Crystal & Space group & System & Functional & Result & measured \\
\hline
Fe$_{4}$KCsAs$_{4}$ & Cmmm, no. 65 & -2.25% uniaxial strain along [100] & WC & N(E) within ~0.2 eV of E$_{F}$ 0.806 states/eV per atom; electron spin polarization in an energy window around E$_{F}$ -61.87 %; maximum atom-resolved spin moment 0.932 μ_B & - \\
CuSn2 & I4/mmm & on the lattice of AgSn2 & DFT (PBE) & N(E) within ~0.2 eV of E$_{F}$ 0.406 states/eV per atom; average Fermi velocity 8.522 10⁵ m/s & - \\
CaCu5-type LaCo5 & P6/mmm & - & DFT-LDA & N(E) within ~0.2 eV of E$_{F}$ 1.766 states/eV per atom; electron spin polarization in an energy window around E$_{F}$ -76.58 %; maximum atom-resolved spin moment 1.458 μ_B & ordered moment 1.76 μB (for Co, 293 K, time-of-flight neutron powder diffraction) \\
TaNbC2 & Pmma & - & DFT (PBE) & N(E) within ~0.2 eV of E$_{F}$ 0.431 states/eV per atom & - \\
copper(II) oxide & P4$_{2}$/mmc, no. 131 & -0.75% biaxial strain in the (001) plane & DFT (PBE) & N(E) within ~0.2 eV of E$_{F}$ 0.568 states/eV per atom; average Fermi velocity 2.897 10⁵ m/s; energy relative to the unstrained structure 0.909 meV atom⁻¹; mean in-plane stress (negative in compression) -1.450 GPa & - \\
V$_{2}$SiGe & Pmmm, no. 47 & - & DFT (PBE) & N(E) within ~0.2 eV of E$_{F}$ 0.738 states/eV per atom & - \\
ReSbBr & P$\bar{6}$m2, no. 187 & - & DFT-LDA & N(E) within ~0.2 eV of E$_{F}$ 1.097 states/eV per atom; electron spin polarization in an energy window around E$_{F}$ 10.38 %; maximum atom-resolved spin moment 0.559 μ_B & - \\
PdCo & P$\bar{6}$m2, no. 187 & -0.75% uniaxial strain along [0001] & DFT (PBE) & N(E) within ~0.2 eV of E$_{F}$ 1.054 states/eV per atom; average Fermi velocity 3.261 10⁵ m/s; electron spin polarization in an energy window around E$_{F}$ -74.66 %; maximum atom-resolved spin moment 2.044 μ_B; energy relative to the unstrained structure 0.661 meV atom⁻¹; longitudinal stress in uniaxial tension (+) or compression (−) -2.160 GPa & unstrained Co0.5Pd0.5 (alloy, Fm-3m): ordered moment 1.97 μB (for Co, magnetic diffuse neutron scattering) \\